Calculated properties

orthorhombic LaLuO<sub>3</sub> (001)/rhombohedral Cs<sub>2</sub>O (10-14) by r2SCAN+rVV10 => W<sub>sep</sub> 0.771 J/m², d<sub>min</sub> (film–substrate) 2.18 Å, interface dipole 2.60 eV
P63/mmc C(0001) on Fm-3m BaS(100) by r2SCAN+rVV10 => d<sub>min</sub> (film–substrate) 3.53 Å, interface dipole 0.110 eV
Pnma SrH2(011) on Pmn21 Cu2CdSiSe4(010) by r2SCAN+rVV10 with HSE06 band edges => valence-band offset (SrH<sub>2</sub> minus Cu<sub>2</sub>CdSiSe<sub>4</sub>) -0.605 eV, conduction-band offset (SrH<sub>2</sub> minus Cu<sub>2</sub>CdSiSe<sub>4</sub>) 2.03 eV
InGaAs (In fraction 0.5)–In<sub>0.5</sub>Al<sub>0.4375</sub>Ga<sub>0.0625</sub>As heterointerface grown on GaAs<sub>0.375</sub>Sb<sub>0.625</sub>(001) by HSE06 + SOC => conduction-band offset (In<sub>0.5</sub>Al<sub>0.4375</sub>Ga<sub>0.0625</sub>As minus In<sub>0.5</sub>Ga<sub>0.5</sub>As) 0.416 eV, valence-band offset (In<sub>0.5</sub>Ga<sub>0.5</sub>As minus In<sub>0.5</sub>Al<sub>0.4375</sub>Ga<sub>0.0625</sub>As) 0.242 eV, calculated bandgap of In<sub>0.5</sub>Ga<sub>0.5</sub>As 0.551 eV, calculated bandgap of In<sub>0.5</sub>Al<sub>0.4375</sub>Ga<sub>0.0625</sub>As 1.21 eV
Hf5VC3 (space group C2/m) by r2SCAN => total magnetic moment per atom 0.00 μB per atom
hexagonal Ho (10-10)/cubic Rb<sub>3</sub>AuO (100) stack by r2SCAN+rVV10 with HSE06 band edges (remark: this method failed a lab check: a barrier's change between two metals on one substrate; 4f levels left out) => Schottky barrier to the conduction band -0.109 eV, Schottky barrier to the valence band 1.08 eV
ZnO/Cd0.0625Zn0.9375O on Mg0.3125Zn0.6875O(0001) by HSE06 + SOC (remark: this method failed a lab check: barrier for holes) => valence-band offset (ZnO minus Cd<sub>0.0625</sub>Zn<sub>0.9375</sub>O) -0.0386 eV
cubic HoHg (100)/orthorhombic K<sub>2</sub>PtS<sub>2</sub> (001) by r2SCAN+rVV10 (remark: this method failed a lab check: work of separation) => W<sub>sep</sub> 0.710 J/m²
cubic Na (100)/tetragonal Rb<sub>2</sub>CaH<sub>4</sub> (001) stack by r2SCAN+rVV10 with HSE06 band edges (remark: this method failed a lab check: a barrier's change between two metals on one substrate) => Schottky barrier to the conduction band 0.912 eV, Schottky barrier to the valence band 3.51 eV
orthorhombic BaCu<sub>2</sub>S<sub>2</sub> (100)/cubic CaSe (100) by r2SCAN+rVV10 => W<sub>sep</sub> 0.959 J/m², d<sub>min</sub> (film–substrate) 2.33 Å, interface dipole 0.899 eV
orthorhombic PbZrO<sub>3</sub> (001)/cubic ZnSe (110) by r2SCAN+rVV10 => W<sub>sep</sub> 0.697 J/m², d<sub>min</sub> (film–substrate) 2.02 Å, interface dipole -1.65 eV
orthorhombic Ag<sub>2</sub>GeS<sub>3</sub> (100)/orthorhombic BaB<sub>2</sub>Se<sub>6</sub> (001) junction by r2SCAN+rVV10 with HSE06 band edges => valence-band offset (Ag<sub>2</sub>GeS<sub>3</sub> minus BaB<sub>2</sub>Se<sub>6</sub>) 0.122 eV, conduction-band offset (Ag<sub>2</sub>GeS<sub>3</sub> minus BaB<sub>2</sub>Se<sub>6</sub>) -0.848 eV
hexagonal Hf (0001)/hexagonal BN (0001), fit 2 by r2SCAN+rVV10 => d<sub>min</sub> (film–substrate) 2.33 Å, interface dipole 1.37 eV
tetragonal Pb<sub>2</sub>ZrTiO<sub>6</sub> (110) [perovskite (100)]/cubic UO<sub>3</sub> (100) junction by r2SCAN+rVV10 with HSE06 band edges => valence-band offset (Pb<sub>2</sub>ZrTiO<sub>6</sub> minus UO<sub>3</sub>) 0.409 eV
La0.5Y0.5LuO3/LaScO3 on Ba0.5Sr0.5Zr0.5Sn0.5O3(001) by a dielectric-dependent hybrid + SOC => valence-band offset (La<sub>0.5</sub>Y<sub>0.5</sub>LuO<sub>3</sub> minus LaScO<sub>3</sub>) 0.386 eV, calculated bandgap of La<sub>0.5</sub>Y<sub>0.5</sub>LuO<sub>3</sub> 6.42 eV, calculated bandgap of LaScO<sub>3</sub> 6.06 eV
Sc6SiSe5 (space group C2/m) by r2SCAN => −ΔE for reaction with Mg(s) 0.00 eV per Mg atom, weight gain in the first step of magnesium uptake 0.0 %
Co (0001)–zabuyelite-structured Li<sub>2</sub>CO<sub>3</sub> (001) interface by r2SCAN+rVV10 (remark: this method failed a lab check: a work of adhesion's change between two substrates) => W<sub>sep</sub> 0.490 J/m², effective work of adhesion min(W<sub>sep</sub>, 2γ_metal) 0.487 J/m², contact angle θ 144 degrees
cubic VRh<sub>3</sub> (110)/monoclinic TaAs<sub>2</sub> (100) by r2SCAN+rVV10 => W<sub>sep</sub> 4.01 J/m², d<sub>min</sub> (film–substrate) 2.34 Å, contact potential difference V<sub>CPD</sub> -0.567 eV
monoclinic CuAl (10-1)/hexagonal Ru (10-11) by r2SCAN+rVV10 => W<sub>sep</sub> 4.33 J/m², d<sub>min</sub> (film–substrate) 2.43 Å, contact potential difference V<sub>CPD</sub> -0.706 eV
cubic Ag (111)/cubic Li<sub>2</sub>Se (111) stack by r2SCAN+rVV10 with HSE06 band edges (remark: this method failed a lab check: a barrier's change between two metals on one substrate) => Schottky barrier to the conduction band 1.85 eV, Schottky barrier to the valence band 1.83 eV
tetragonal Ba<sub>2</sub>ZnN<sub>2</sub> (101)/tetragonal Pr<sub>2</sub>O<sub>2</sub>Te (101) junction by r2SCAN+rVV10 with HSE06 band edges (remark: 4f levels left out) => valence-band offset (Ba<sub>2</sub>ZnN<sub>2</sub> minus Pr<sub>2</sub>O<sub>2</sub>Te) 0.175 eV, conduction-band offset (Ba<sub>2</sub>ZnN<sub>2</sub> minus Pr<sub>2</sub>O<sub>2</sub>Te) -0.888 eV
Y3TaO7 (space group C2221) by r2SCAN => average volume per atom 13.3 Å³ per atom [observed: volume = 13.17 Å³/atom (diffraction)]
hexagonal Ho (0001)/cubic TaN (100), fit 2 by r2SCAN+rVV10 => W<sub>sep</sub> 2.99 J/m², d<sub>min</sub> (film–substrate) 2.25 Å, contact potential difference V<sub>CPD</sub> 0.248 eV
tetragonal Fe<sub>2</sub>B (001)/cubic V<sub>3</sub>Sn (100) by r2SCAN+rVV10 => W<sub>sep</sub> 4.64 J/m², d<sub>min</sub> (film–substrate) 2.10 Å, contact potential difference V<sub>CPD</sub> 0.917 eV